At the PBEsol level, TcNi (P4/mmm) shows a cell volume per atom of 12.1 Å3/atom. At the PBEsol level, La1 S3 Sc2 (Immm) shows a cell volume per atom of 19.6 Å3/atom. According to LDA, cadmium tin arsenide (CdSnAs2) (R-3m) has a cell volume per atom of 21.8 Å3/atom. According to LDA, GST (Ge2Sb2Te5) (Cm) has a cell volume per atom of 29.3 Å3/atom. At the PBEsol level, Ge5 Sn1 (Imm2) shows a cell volume per atom of 24.7 Å3/atom. According to LDA, Co2 Ge1 La1 (R-3m) has a cell volume per atom of 16.8 Å3/atom. According to rev-vdW-DF2, alpha-diplatinum silicide has a cell volume per atom of 15.7 Å3/atom. When it is measured, the volume is 15.49 Å³/atom (diffraction). According to LDA, ordered Cd0.5Zn0.5Se (R3m) has a cell volume per atom of 25.0 Å3/atom. At the PBEsol level, Ruddlesden-Popper strontium orthotitanate (I4/mmm) shows a cell volume per atom of 13.5 Å3/atom. In experiments on it, the volume is 13.58 Å³/atom (diffraction). According to PBEsol+D3(BJ), 4H-tin disulfide (P63mc) has a cell volume per atom of 21.4 Å3/atom. According to PBE, InAlO3 (R32) has a cell volume per atom of 10.9 Å3/atom. According to rev-vdW-DF2, Y2ZnS4 thiospinel has a cell volume per atom of 23.4 Å3/atom. At the LDA level, InGaO2 (R3m) shows a cell volume per atom of 14.2 Å3/atom. According to PBEsol, Hf1 Nb1 O8 V1 Zr1 (I-4) has a cell volume per atom of 10.6 Å3/atom. At the r2SCAN level, Cd2 O6 Sn1 Ti1 (R3) shows a cell volume per atom of 12.5 Å3/atom. At the PBEsol level, Ag1 Au1 In2 O4 (P-6m2) shows a cell volume per atom of 14.6 Å3/atom. According to MACE-MPA-0+D3(BJ) (machine-learned potential), Cl1 I1 Ni1 (R3m) has a cell volume per atom of 24.4 Å3/atom. According to PET-OMat-S (machine-learned potential), Mg1 N2 Zr1 (R-3m) has a cell volume per atom of 11.6 Å3/atom. According to RPBE, HfZrO4 (I41/a) has a cell volume per atom of 11.8 Å3/atom. At the PET-OMat-S (machine-learned potential) level, Mg3ZnSi4N8 (P1) shows a cell volume per atom of 10.8 Å3/atom. At the PBE+D3(BJ) level, TaAsCl (R3m) shows a cell volume per atom of 19.3 Å3/atom. According to MACE-MPA-0 (machine-learned potential), Ag1 Au1 In1 (R3m) has a cell volume per atom of 20.2 Å3/atom. At the PBE level, Pd1 Sn1 (Pnma) shows a cell volume per atom of 20.0 Å3/atom. Experimentally, it has a volume of 18.74 Å³/atom (diffraction). According to MACE-MPA-0 (machine-learned potential), Co3 Ru1 Si8 (Pm-3m) has a cell volume per atom of 13.5 Å3/atom.